Computed values

Cs3Bi2Br9 (P-3m1) | PBEsol (remark: without LO-TO splitting) | highest-frequency Γ mode without LO–TO splitting 188 cm-1 [observed: highest zone-centre phonon = 191.1 cm⁻¹ (powder, 295 K, Raman scattering)]
GeSi3C3Sn (Cm) | HSE06 | enthalpy of formation 0.3 eV/atom
PtSrAs2 (No. 10) | r2SCAN | mean density of states in a window of roughly ±0.2 eV centred on E_F 0.100 states/eV per atom | modulus of rigidity (Hill average) 30.86 GPa | VRH Young's modulus 79.88 GPa | Poisson's ratio (Voigt–Reuss–Hill average) 0.294 | longitudinal wave velocity of the polycrystalline aggregate 3.734 km/s | transverse sound velocity v_t of the polycrystalline aggregate 2.016 km/s
BeRb3KP2 (No. 160) | PET-OMat-S (machine-learned potential) | transverse sound velocity v_t of the polycrystalline aggregate 1.764 km/s | Debye temperature from elastic wave velocities 177.6 K
Pt3Al (I4/mcm) | HSE06 | enthalpy of formation -0.8 eV/atom [observed: Pt3Al (P4/mbm): formation enthalpy = -280 kJ/mol (quoted from the de Boer 1988 and Pretorius 1991 compilations)]
AgAuCuLa (No. 160) | SevenNet-l3i5 (machine-learned potential) | modulus of rigidity (Hill average) 16.97 GPa | VRH Young's modulus 47.33 GPa | C11 113.1 GPa | C12 73.56 GPa | C13 58.43 GPa | C33 82.94 GPa
scheelite WSrO4, -0.75% uniaxial strain along [110] | MACE-MPA-0 (machine-learned potential) | strain energy 0.237 meV per atom | uniaxial stress (tension positive) -0.649 GPa
ordered Na0.5Li0.5SnI3 (No. 146) | HSE06 (remark: doubtful) | electron effective mass m* 0.58 mₑ
TiMo2Mn (F-43m), on the lattice of WMo2Mn | PBEsol | minimum optical phonon frequency ω_min at the Γ point (imaginary modes negative) 223.5 cm-1
SnNi2 (No. 227) | LDA | enthalpy of formation -0.1 eV/atom
ZnPdMgSr (No. 160) | r2SCAN | ρλ perpendicular to the c-axis 10.87 10⁻¹⁶ Ω m² | (ρλ)_c 23.42 10⁻¹⁶ Ω m²
CuAuRb2Se2 (No. 12), +1% uniaxial strain along [001] | PBEsol | calculated energy gap 1.3 eV
BiZnI (No. 63), -0.8% uniaxial strain along [001] | rVV10 | calculated energy gap 0.0 eV
HfZn2O4 (No. 74) | PBEsol | V/N 12 Å³ per atom
CoAsTe (Pmn21) | PBEsol+DMFT | largest long-lived d-shell local moment in the paramagnetic state 0.058 Bohr magnetons | largest instantaneous d-shell magnetic moment 1.332 Bohr magnetons | quasiparticle mass enhancement 1.205
ordered Mg0.4Cd0.6Se (No. 119), -0.5% biaxial strain in the (001) plane | HSE06 | calculated smallest direct gap 2.232 eV
MnCdTe2 (No. 25) | HSE06 (remark: not the ground state) | V/N 34 Å³ per atom
MnNb2Hf (No. 71) | MACE-MPA-0 (machine-learned potential) | minimum optical phonon frequency ω_min at the Γ point (imaginary modes negative) 105.8 cm-1
SnMg7 (No. 187) | PBEsol (remark: doubtful: the k-mesh, or the interpolation on it, may be too coarse) | mean density of states in a window of roughly ±0.2 eV centred on E_F 0.458 states/eV per atom
MnCrNb2 (No. 225), +1% uniaxial strain along [001] | PET-OMat-S (machine-learned potential) | strain energy 1.204 meV per atom | uniaxial stress (tension positive) 2.634 GPa
CuAuCsTe2 (No. 67) | r2SCAN | enthalpy of formation -0.5 eV/atom
InZnAgLa (No. 216) | MACE-MPA-0 (machine-learned potential) | minimum optical phonon frequency ω_min at the Γ point (imaginary modes negative) 90.69 cm-1
CrMgO4 (No. 14) | r2SCANh+SOC | calculated smallest direct gap 4.035 eV
GeSiC2 (R3m) | HSE06 | calculated energy gap 1.1 eV
TaGe2 (Fddd) | r2SCAN | enthalpy of formation -0.1 eV/atom
KCl2 (No. 139) | r2SCAN+D4 | static k value 9
SiO2 (No. 62) | PBEsol (remark: without LO-TO splitting) | highest-frequency Γ mode without LO–TO splitting 989 cm-1 [observed: SiO2 (P42/mnm): highest zone-centre phonon = 966.2 cm⁻¹ (Raman)]
gamma-InSe, +1.5% shear strain between [1-100] and [0001] | r2SCAN+D3(BJ) | strain energy 0.203 meV per atom | tangential stress 0.148 GPa
ordered Sn0.4Si0.4Ge0.2 (No. 160) | GFN1-xTB (tight binding) | V/N 27 Å³ per atom
Ag2TiInO4 (C2/m), on the lattice of Ag2CrInO4 | MACE-MPA-0 (machine-learned potential) | highest Gamma-point phonon wavenumber of the calculated cell 588.3 cm-1
β-GaSe | r2SCAN+D3(BJ) (remark: doubtful) | c-axis component of the lattice thermal conductivity tensor at 300 K 1.313 W/m-K [observed: GaSe (P-6m2): thermal conductivity = 2 W/(m K) (single crystal, along c, 300 K, read from curves of Guseinov & Rasulov 1966)]
Rh3Ru (No. 194) | PBEsol+DMFT | largest long-lived d-shell local moment in the paramagnetic state 0.229 Bohr magnetons | largest instantaneous d-shell magnetic moment 1.640 Bohr magnetons | quasiparticle mass enhancement 1.241